Simulation summary

Crystal  Space group  System  Method  Computed band gap [eV]  experimental value
tetragonal Ba2OTe  P4/nmm  sheared by +1.5% between the [001] and [100] axes  DFT-r2SCAN  2.19  unstrained Ba2OTe (P4/nmm): band gap 2.93 eV (single crystal, optical absorption edge)
triclinic SrBr3 (strontium bromide)  P-1  -  r²SCAN+SOC  2.06  -
cubic MgY3C (magnesium yttrium carbide)  Pm-3m  [110] axis strained uniaxially by +1%  DFT-HSE06  0.00  -
hexagonal Mn-Pb compound Mn3Pb  P6_3/mmc  -  DFT-HSE06  0.00  -
beta-cristobalite SiO2  I-42d  -2% uniaxial strain along [110]  DFT-HSE06  7.75  unstrained SiO2 (amorphous, fused silica): band gap 9.0 eV (298 K)
rhombohedral Ga2S3 (gallium sulfide)  R-3c  lattice fixed to that of In2S3  DFT-PBEsol  0.00  unstrained Ga2S3 (monoclinic, Cc): band gap 3.05 eV (single crystal, 300 K, thermoreflectance)
tetragonal Sr-Mg-Zn-Ga compound SrMgZnGa2  I-4m2  at a pressure of 2 GPa  r²SCAN+D3(BJ)  0.00  -
CsBrF2  Pnnm  -  DFT-HSE06  5.17  -
tetragonal BaMgBiF (barium magnesium bismuth fluoride)  P4/nmm  -  DFT (LDA)  1.00  band gap 0.9 eV (LaOAgS-type (1111) tetragonal, powder, diffuse reflectance)
orthorhombic CaO2 (calcium oxide)  Cmcm  -  DD-r²SCANH  6.60  -
SrSF6  C2  on the lattice of BaSF6  DFT-HSE06  6.24  -
MgZnSe2  P-4m2  +1.5% biaxial strain in the (001) plane  DD-RSH-CAM  3.30  -